In experiments on MgSiN2 (Pna21), the Poisson's ratio is 0.246 (powder), the longitudinal speed of sound is 10.33 km/s (polycrystal), the transverse speed of sound is 5.99 km/s (polycrystal) and the Debye temperature is 900 K (polycrystal, from elastic constants). chalcopyrite MgSiN2 in I-42d was studied in PW91, where its elastic stiffness c33 equals 181.4 GPa, its elastic stiffness c44 equals 160.4 GPa, its Hill-averaged Poisson ratio equals 0.264, its vL (polycrystal) equals 9.800 km s⁻¹, its vt (polycrystal) equals 5.551 km s⁻¹ and its Debye temperature from elastic constants equals 828.3 K.